First-principles data

NbW in Amm2, uniaxially strained by -1.6% along [001] / r2SCAN meta-GGA / longest Nb bond length in the first coordination shell: 3.278 Å / mean lateral strain ε_lat: 0.643 %
La4Ni3PtO10 in P-1 / r2SCAN meta-GGA / maximum site-projected spin moment: 1.624 μ_B
K2TeI6 in R-3 / PET-MAD-S 1.6+D3(BJ) (machine-learned potential) / Hill shear modulus: 4.25 GPa / isotropic Young's modulus in the Voigt–Reuss–Hill (VRH) scheme: 11.45 GPa / C11: 19.94 GPa / C12: 9.82 GPa / C13: 9.16 GPa / C33: 15.89 GPa
Pb3S2Se in P63/mmc / DFT (PBEsol) / mean atomic volume: 32.4 Å^3/atom
Cs2Rh2NiS4 in Fmmm / HSE06 hybrid DFT / maximum site-projected spin moment: 0.763 μ_B
Cu4PtNi in Pm / MACE-MPA-0 (machine-learned potential) / minimum optical phonon frequency ω_min at the Γ point (imaginary modes negative): 75.36 1/cm
CrCu4 in I4/m / DFT (PBEsol) / calculated bandgap energy: 0.00 eV
rock salt tin monoselenide, at p = 2 GPa / PET-OMAD-S (machine-learned potential) / mean atomic volume: 25.4 Å^3/atom [experiment: SnSe (Fm-3m) at ambient pressure: volume 27.27 Å³/atom (diffraction)]
Sn4Zn4Te3Se5 in Cmm2 / TASK / calculated bandgap energy: 0.00 eV
AgAlSe2O8 in C2/m, at p = 6 GPa / HSE06 hybrid DFT / calculated smallest valence-to-conduction band gap at the same k-point: 3.838 eV
Sc8TeS3 in I4mm / MACE-MPA-0 (machine-learned potential) / mean atomic volume: 21.7 Å^3/atom
Co6Ga5Al in Cmmm / MACE-MPA-0 (machine-learned potential) / bulk modulus K: 180 GPa
V2CoNiSi2 in P-4m2, (001) biaxial strain, ε = +1% / DFT (PBEsol) / lattice strain perpendicular to the (001) planes: -0.862 %
TiIn2AlO6 in R3, (0001) biaxial strain, ε = +2% / PBEsol+DMFT / largest persistent d-electron local moment in the paramagnet: 0.949 μ_B / largest instantaneous d-shell moment m_inst: 1.336 μ_B
YSc2InAs in P4/mmm / BLYP / mean atomic volume: 28.1 Å^3/atom
ZrWCoSi2 in I-4m2, (001) biaxial strain, ε = +3% / DFT-LDA / net magnetic moment μ: 0.13 Bohr magnetons per atom
Sc2Ni2Se7 in Fd-3m / PBEsol+DMFT / largest persistent d-electron local moment in the paramagnet: 0.087 μ_B / largest instantaneous d-shell moment m_inst: 0.939 μ_B / mass enhancement m*/m: 1.099
YFe2GeP in I4mm, +2.4% uniaxial strain along [110] / r2SCAN meta-GGA / length of lattice vector a: 3.941 Å / cell length c: 9.573 Å / mass density: 6.798 g/cm³ / average nearest-neighbor distance ⟨dNN⟩: 2.385 Å / smallest first-neighbour distance of yttrium: 3.022 Å / longest Y bond length in the first coordination shell: 3.941 Å
Pt5Ni4Ag in P4/mmm / PET-OMat-S (machine-learned potential) / C44: 82.53 GPa / VRH Poisson's ratio: 0.341 / longitudinal sound speed in the polycrystalline material: 4.273 km s⁻¹ / transverse sound velocity vt of the polycrystalline aggregate: 2.099 km s⁻¹ / θD^el: 291.4 K
Mo3CoPt2Ni2 in Pmmm / PET-OMat-S (machine-learned potential) (remark: without LO-TO splitting) / top zone-centre optical mode: 228 1/cm
Ga5N3P2 in R3m, +3% (0001) biaxial strain, out-of-plane dimension fixed / r2SCAN meta-GGA / near-Fermi-level density of states (DOS, window half-width ≈ 0.2 eV): 0.043 states/eV per atom / energy difference ΔE with respect to the unstrained lattice: 22.75 meV atom⁻¹ / direction-averaged in-plane stress σip (positive for tension): 7.771 GPa
cadmium ferrite in Imma / DFT (PBEsol) / mean atomic volume: 11.3 Å^3/atom
MgZnMo2N4 in P-3m1 / PET-OMat-S (machine-learned potential) (remark: without LO-TO splitting) / top zone-centre optical mode: 732 1/cm
Cu3CS4 in I-42m, +1% uniaxial strain along [001], other dimensions held / r²SCAN+D3(BJ)-ATM (remark: doubtful: the average over energy may be far from the value at the Fermi level itself, and can even change the other way) / near-Fermi-level density of states (DOS, window half-width ≈ 0.2 eV): 0.626 states/eV per atom
TiTaCu5Pt in Pmm2 / MS-PBEl / near-Fermi-level density of states (DOS, window half-width ≈ 0.2 eV): 0.675 states/eV per atom
Ca2PtAu in Amm2, +2.4% axial strain along [100] at fixed cross-section / CHGNet 0.3.0 (machine-learned potential) (remark: without LO-TO splitting) / top zone-centre optical mode: 154 1/cm
InFeGaF6 in C2 / r²SCAN+rVV10 / mean atomic volume: 15.9 Å^3/atom
PdPt4 in C2/m / r2SCAN meta-GGA / near-Fermi-level density of states (DOS, window half-width ≈ 0.2 eV): 1.795 states/eV per atom
NbMo8 in I4/mmm, (001) biaxial strain, ε = -0.5% / HSE06 hybrid DFT / calculated bandgap energy: 0.00 eV
Ta2TiMo5 in I4/mmm / MS-PBEl / formation enthalpy: -0.15 eV atom⁻¹
CaLa5S8 in I-4 / HSE06 hybrid DFT / near-Fermi-level density of states (DOS, window half-width ≈ 0.4 eV): 0.385 states/eV per atom / Hill shear modulus: 34.31 GPa / isotropic Young's modulus in the Voigt–Reuss–Hill (VRH) scheme: 88.79 GPa / C11: 129.2 GPa / C12: 28.63 GPa / C13: 50.94 GPa
TiV3SSe7 in Pm / HSE06+D3(BJ) / net magnetic moment μ: 0.25 Bohr magnetons per atom